With r2SCAN, Reuss's bound at 300 K, we obtain for V$_2$AlC MAX phase a Reuss bulk modulus at 300 K by r2SCAN of 178.4 GPa. Measurements on V2AlC (P63/mmc) find a bulk modulus of 152 GPa (sound velocities). With r2SCAN, we obtain for AlMoO$_3$ (P2$_1$/m) a formation energy of -2.5 eV/atom. Calculations on MgHgSn$_2$P$_4$ (I$\bar{4}$) (temperature: 300, mass of: Hg, mass: 112.4) with Boltzmann equation in r2SCAN+rVV10, with Hg's mass set to 112.4 yield a mean lattice thermal conductivity at 300 K by the Boltzmann equation in r2SCAN, with one element's mass changed of 5.82 W/(m K), a lattice thermal conductivity in its best direction at 300 K by the Boltzmann equation in r2SCAN, with one element's mass changed of 6.00 W/(m K), a lattice thermal conductivity in its worst direction at 300 K by the Boltzmann equation in r2SCAN, with one element's mass changed of 5.47 W/(m K), a ratio of the best direction's lattice thermal conductivity to the worst's at 300 K by the Boltzmann equation in r2SCAN, with one element's mass changed of 1.10, a mean lattice thermal conductivity with one isotope of each element at 300 K by the Boltzmann equation in r2SCAN, with one element's mass changed of 5.93 W/(m K) and a mean width of the phonons, as a share of their frequency, at 300 K by the Boltzmann equation in r2SCAN, with one element's mass changed of 0.88 %. With r2SCAN+rVV10, we obtain for monoclinic MnSb2S4 (C2/m) a free path beyond which half of the heat is carried at 300 K by the Boltzmann equation in r2SCAN of 16.9 nm and a share of the heat-carrying phonons' scattering that is by four-phonon collisions at 300 K by the Boltzmann equation in r2SCAN of 8.0 %. Calculations on Sr$_2$PCl (R$\bar{3}$m) (temperature: 300, mass of: Cl, mass: 79.9) with Boltzmann equation in r2SCAN+rVV10, with Cl's mass set to 79.9 yield a share of the lattice thermal conductivity that is tunnelling between modes at 300 K by the Boltzmann equation in r2SCAN, with one element's mass changed of 4.11 %, a share of the heat-carrying phonons' scattering that is by four-phonon collisions at 300 K by the Boltzmann equation in r2SCAN, with one element's mass changed of 25.0 %, a free path beyond which half of the heat is carried at 300 K by the Boltzmann equation in r2SCAN, with one element's mass changed of 8.0 nm, a lattice thermal conductivity along a at 300 K by the Boltzmann equation in r2SCAN, with one element's mass changed of 2.09 W/(m K), a lattice thermal conductivity along b at 300 K by the Boltzmann equation in r2SCAN, with one element's mass changed of 2.09 W/(m K) and a lattice thermal conductivity along c at 300 K by the Boltzmann equation in r2SCAN, with one element's mass changed of 1.46 W/(m K). Calculations on LiBaGe$_2$ (Pnma) with r2SCAN yield a density of 4.68 g/cm³, an energy above competing phases of -33 meV/atom, a cohesive energy of 3.46 eV/atom and a states at Fermi level of 0.22 per eV per atom. Calculations on CrTeBr (Pmmn) (temperature: 300, mass of: Te, mass: 32.1) with Boltzmann equation in r2SCAN+rVV10, with Te's mass set to 32.1 (remark: without scattering by electrons or spins; metallic, and in good metals electrons carry most of the heat; the lattice part leaves out scattering by electrons, so may be too high) yield a mean lattice thermal conductivity at 300 K by the Boltzmann equation in r2SCAN, with one element's mass changed of 7.02 W/(m K), a lattice thermal conductivity in its best direction at 300 K by the Boltzmann equation in r2SCAN, with one element's mass changed of 13.09 W/(m K), a lattice thermal conductivity in its worst direction at 300 K by the Boltzmann equation in r2SCAN, with one element's mass changed of 1.10 W/(m K), a ratio of the best direction's lattice thermal conductivity to the worst's at 300 K by the Boltzmann equation in r2SCAN, with one element's mass changed of 11.93, a mean lattice thermal conductivity with one isotope of each element at 300 K by the Boltzmann equation in r2SCAN, with one element's mass changed of 7.17 W/(m K) and a lattice thermal conductivity along a at 300 K by the Boltzmann equation in r2SCAN, with one element's mass changed of 13.09 W/(m K). With r2SCAN, we obtain for ScAu$_2$ (I4/mmm) a bulk modulus of 132 GPa. Calculations on the (211) surface plane of HfRh$_3$B (Pm$\bar{3}$m) with r2SCAN yield a surface energy of 2.4 J/m2. With r2SCAN+rVV10, we obtain for Cd$_5$SeS$_4$ (P2$_1$) a magnetic moment of 0.0 μB/atom. Calculations on Ba$_4$Ta$_6$O$_{19}$ (I23) with HSE06 yield a calculated least direct gap of 3.31 eV. Calculations on HfIr$_3$ (Pm$\bar{3}$m) with r2SCAN yield a volume of 15 Å³/atom. In experiments on it, the volume is 15.23 Å³/atom (diffraction). Calculations on Hf$_3$CBi (Cmcm) with r2SCAN+rVV10 yield a volume of 19 Å³/atom. Calculations on Mg2Si (Fm-3m) (temperature: 900, bands: hse06, doping: 19) with Boltzmann transport at a constant relaxation time (r2SCAN's bands fitted to HSE06's, with spin-orbit coupling) yield a Seebeck coefficient with 10¹⁹ electrons per cm³ at 900 K from the bands alone of -309 μV/K, a conductivity mass with 10¹⁹ electrons per cm³ at 900 K of 0.32 mₑ, a complexity factor with 10¹⁹ electrons per cm³ at 900 K of 4.4, a peak power factor with electrons at 900 K for 10 fs of 99.3 μW/(cm K²), a peak power factor with electrons at 900 K for 10 fs along the best axis of 99.3 μW/(cm K²) and a ratio of the best axis's peak power factor with electrons at 900 K to the worst axis's at that doping of 1.0. With r2SCAN+rVV10, we obtain for Mg$_2$CdZnS$_4$ (Pmn2$_1$) a calculated band gap of 3.0 eV. With r2SCAN, we obtain for Zr2Mn3Ni (P63/mmc) a magnetic moment of 1.3 μB/atom. With r2SCAN, we obtain for TaRuSb (F-43m) a density of 11.52 g/cm³, an energy above competing phases of -131 meV/atom and a cohesive energy of 6.03 eV/atom. Calculations on Pt$_2$MnAl (I4/mmm) with r2SCAN yield a ratio of the second-greatest to the greatest of the three principal plasma energies of 1, a share of sunlight that a flat surface absorbs of 38 %, a transmittance of daylight through a film 10 nm thick of 25 %, a plasmonic quality −ε1/ε2 at 532 nm of 0.196, a reflectance at 532 nm of 56 % and a contrast of the reflectance between polarisations at 532 nm of 8 points. Calculations on Ca$_3$NiSn$_3$ (C2/m) (wavelength: 633, thickness: 10) with r2SCAN yield a yellowness b* of -1, a chroma C* of 2, a share of sunlight that a flat surface absorbs of 53 %, a transmittance of daylight through a film 10 nm thick of 31 %, a width of the hyperbolic range of photon energy of 0.11 eV and a contrast of the reflectance between polarisations at 633 nm of 13 points. With DD-r2SCANH with spin-orbit coupling, we obtain for PaTaO5 (C2/c) a calculated band gap of 5.0 eV. Calculations on Ti$_2$CAs (P6$_3$/mmc) with phonons alone in r2SCAN, at 300 K yield a mean free path of electrons at 300 K in r2SCAN, with any correction for spin-orbit coupling of 3.3 nm and a phonon-limited resistivity at 300 K in r2SCAN, with any correction for spin-orbit coupling of 40.06 μΩ cm. With r2SCAN, we obtain for LaZnTl (P6$_3$/mmc) a formation energy of -0.5 eV/atom. With Boltzmann equation in r2SCAN+rVV10, we obtain for α-V2O5 (Pmmn) a share of the lattice thermal conductivity that is tunnelling between modes at 300 K by the Boltzmann equation in r2SCAN of 5.62 %, a ratio of the best direction's lattice thermal conductivity to the worst's at 300 K by the Boltzmann equation in r2SCAN of 2.95, a lattice thermal conductivity in r2SCAN with dispersion forces at 300 K in the worst direction of 3.68 W/(m K), a mean width of the phonons, as a share of their frequency, at 300 K by the Boltzmann equation in r2SCAN of 2.40 % and a mean lattice thermal conductivity at 300 K by the Boltzmann equation in r2SCAN of 6.88 W/(m K). Experimentally, it has a thermal conductivity of 4.4 W/(m K) (298 K). Calculations on MgZn$_3$Se$_4$ (P$\bar{4}$3m) with r2SCAN yield an electronic permittivity by r2SCAN of 5.77.